Computed values

Co2FeAl (Fm-3m)
functional: PBE
remark: doubtful
density of states within about 0.2 eV of the Fermi level: 0.254 states/eV per atom
spin polarisation near the Fermi level: 71.47 %

Pd₃Co₂Au₄Sb₃ (#156)
functional: PBE
density of states within about 0.4 eV of the Fermi level: 0.768 states/eV per atom
spin polarisation near the Fermi level: -39.43 %
largest spin moment on one atom: 2.045 μB

ScCdRbN₂ (#115)
functional: B3LYP
calculated smallest direct gap: 2.545 eV

Ta₂LaKO₆ (#123)
functional: r2SCAN
density of states within about 0.2 eV of the Fermi level: 0.284 states/eV per atom

CsCl-type AlCo, P = 6 GPa
functional: PBE
remark: without LO-TO splitting
top optical phonon: 346 cm⁻¹

HfPtS4 (P2/m), -3.6% biaxial strain in the (100) plane, other dimensions held
functional: PBE
remark: doubtful
mean electron mass: 0.60 electron masses

AlBPSb (#160), keeping the GaBPSb lattice
functional: PBEsol+D3(BJ)
remark: without LO-TO splitting
top optical phonon: 714 cm⁻¹

Nb₅Zr (#10), uniaxial [010] strain of +0.75%
functional: MACE-MPA-0 (machine-learned potential)
energy relative to the unstrained cell: 0.150 meV/atom
uniaxial stress, positive in tension: 0.336 GPa

Sn2Si2CGe3 (R3m), at 3 GPa
functional: PBEsol
volume: 20.9 Å³ per atom

CuFeSe2 (P-42m), +1.5% biaxial strain in the (001) plane
functional: SevenNet-0 (machine-learned potential)
volume: 21.2 Å³ per atom
experiment: unstrained CuFeSe2 (P-42c): volume = 21.12 Å³/atom (diffraction)

MnCoTe2 (Pmma), -3% biaxial strain in the (001) plane, other dimensions held
functional: AM05
density of states within about 0.2 eV of the Fermi level: 0.837 states/eV per atom
spin polarisation near the Fermi level: -6.79 %
largest spin moment on one atom: 2.201 μB

Co₈NbTa₂Ti (#160)
functional: MACE-MPA-0 (machine-learned potential)
lowest optical phonon at the zone centre (negative if imaginary): 71.99 cm⁻¹

MoCaSr₂O₆ (#225)
functional: CHGNet 0.3.0 (machine-learned potential)
volume: 14.6 Å³ per atom
experiment: MoCaSr2O6 (P21/c): volume = 13.79 Å³/atom (diffraction)

Ta₂O₅ (#65), (010) biaxial strain, ε∥ = +2.4%, ε⊥ = 0
functional: PBEsol
remark: doubtful
mean electron mass: 0.40 electron masses

Zr₃HfO₈ (#115)
functional: PW91
mean electron mass: 0.87 electron masses

alpha-Hf
functional: PBEsol
lattice constant a: 3.166 Å
lattice constant c: 5.005 Å
density: 13.64 g/cm³
mean distance to the nearest neighbour: 3.099 Å
experiment: a = 3.188, c = 5.044 Å (hcp (A3), 293 K), density = 13.1 g/cm³ (hex)

InGa₂N₃ (#12)
functional: LDA
volume: 10.4 Å³ per atom

NiFeV₂S₂ (#6)
functional: PBE
volume: 12.7 Å³ per atom

SiGe (#166)
functional: PBE
hole mass (harmonic mean over directions): 0.104 m_e

Zn₂SSe (#156), under biaxial strain of -3.6% in the (0001) plane
functional: PBEsol
hole mass (harmonic mean over directions): 0.354 m_e
energy relative to the unstrained cell: 26.79 meV/atom
mean in-plane stress, positive in tension: -5.705 GPa

MgZnSe2 (P3m1), -1.6% biaxial strain in the (0001) plane
functional: PBEsol
remark: without LO-TO splitting
top optical phonon: 297 cm⁻¹

Ge₃S₂Te (#164)
functional: PET-MAD-S 1.6 (machine-learned potential)
remark: without LO-TO splitting
top optical phonon: 228 cm⁻¹

Co3O4 (Fd-3m)
functional: LDA
largest spin moment on one atom: 2.150 μB
experiment: ordered moment = 3.26 μB (spinel, for Co, 4.2 K, Co2+ on tetrahedral A sites)

InCu₂LaO₄ (#12), under biaxial strain of +1% in the (001) plane
functional: PBE
volume: 16.5 Å³ per atom

H₂TaNbSe₆ (#146)
functional: PBE+D3(BJ)
density: 6.725 g/cm³
mean distance to the nearest neighbour: 2.078 Å
lattice constant a: 6.040 Å
lattice constant c: 17.58 Å
mean distance from the Se site to its first shell of neighbours: 1.957 Å

InSc₂La₃N₆ (#156), keeping the Y₃Sc₂InN₆ lattice
functional: PBE
mean distance to the nearest neighbour: 2.330 Å
mean distance from the La site to its 6 nearest neighbours: 2.480 Å

Ti2WMoSi4 (Pm)
functional: PBE
energy of formation: -0.45 eV per atom

NbHfSi₄ (#38)
functional: PET-MAD-S 1.6 (machine-learned potential)
lowest optical phonon at the zone centre (negative if imaginary): 115.4 cm⁻¹

TaBaO₃ (#221), under biaxial strain of +2% in the (111) plane
functional: LDA
volume: 13.5 Å³ per atom

AlGa₂N₃ (#9)
functional: PBE+D3(BJ)
calculated band gap: 2.32 eV
experiment: AlGa2N3 (alloy, P63mc): band gap = 4.09 eV (film, photoluminescence peak)

NiCoRuNb (#47)
functional: PBE
volume: 13.1 Å³ per atom

NiAgCaP₂ (#119)
functional: r2SCAN
calculated band gap: 0.00 eV